First-principles data

| compound | symmetry | system | functional | result | experimental value |
|---|---|---|---|---|---|
| Ni2AgSn | Fm-3m | - | DFT (PBEsol) | second-order elastic constant C44 82.91 GPa; Poisson's ratio (Hill) 0.397 | - |
| RuNiSi4 | R-3m | - | PET-OMat-S (machine-learned potential) | second-order elastic constant C44 36.71 GPa; Poisson's ratio (Hill) 0.401; longitudinal wave velocity of the polycrystalline aggregate 6.060 km s⁻¹; aggregate shear-wave velocity VS 2.464 km s⁻¹; θD^el 341.9 K | - |
| Pb3SnS4 | P4/mmm | - | SevenNet-0 (machine-learned potential) | second-order elastic constant C44 12.92 GPa; Poisson's ratio (Hill) 0.307; longitudinal wave velocity of the polycrystalline aggregate 3.422 km s⁻¹; aggregate shear-wave velocity VS 1.807 km s⁻¹; θD^el 201.6 K | - |
| ilmenite-type MgGeO3 | R-3 | with the lattice vectors of MgCoO3 | SevenNet-0 (machine-learned potential) | second-order elastic constant C44 83.70 GPa; Poisson's ratio (Hill) 0.298; longitudinal wave velocity of the polycrystalline aggregate 8.069 km s⁻¹; aggregate shear-wave velocity VS 4.326 km s⁻¹; θD^el 674.9 K | unstrained MgGeO3 (ilmenite structure, R-3): longitudinal speed of sound 7.97 km/s (polycrystal), transverse speed of sound 4.21 km/s (polycrystal) |
| InNaSe | P4/mmm | - | SevenNet-0 (machine-learned potential) | second-order elastic constant C44 3.11 GPa; Poisson's ratio (Hill) 0.238; longitudinal wave velocity of the polycrystalline aggregate 2.288 km s⁻¹; aggregate shear-wave velocity VS 1.341 km s⁻¹; θD^el 137.9 K | - |
| K3Ru2OBr10 | I4/mmm | - | MACE-MPA-0 (machine-learned potential) | second-order elastic constant C44 7.06 GPa | - |
| Sr2RuSnO6 | P4/mmm | - | SevenNet-l3i5 (machine-learned potential) | second-order elastic constant C44 61.16 GPa; Poisson's ratio (Hill) 0.300; longitudinal wave velocity of the polycrystalline aggregate 6.349 km s⁻¹; aggregate shear-wave velocity VS 3.394 km s⁻¹; θD^el 476.1 K | - |
| EuPdRuAs2 | P4/nmm | - | MACE-MPA-0 (machine-learned potential) | second-order elastic constant C44 43.08 GPa | - |
| B2 CoAl | Pm-3m | - | r2SCAN+rVV10 | second-order elastic constant C44 166.4 GPa; Poisson's ratio (Hill) 0.225; longitudinal wave velocity of the polycrystalline aggregate 7.761 km s⁻¹; aggregate shear-wave velocity VS 4.622 km s⁻¹; θD^el 681.7 K | Debye temperature 630 K (calorimetric, adiabatic low-temperature calorimetry) |
| RuIr3O8 | R-3 | - | MACE-MPA-0 (machine-learned potential) | second-order elastic constant C44 117.0 GPa | - |
| Ge3C5 | P-43m | - | DFT (r2SCAN) | second-order elastic constant C44 229.0 GPa; Poisson's ratio (Hill) 0.163; Vickers hardness predicted by an empirical model 29.23 GPa; longitudinal wave velocity of the polycrystalline aggregate 9.205 km s⁻¹; aggregate shear-wave velocity VS 5.843 km s⁻¹; θD^el 882.9 K | - |
| SrMg2Sb2 | P-3m1 | - | PET-MAD-S 1.6 (machine-learned potential) | second-order elastic constant C44 28.84 GPa | - |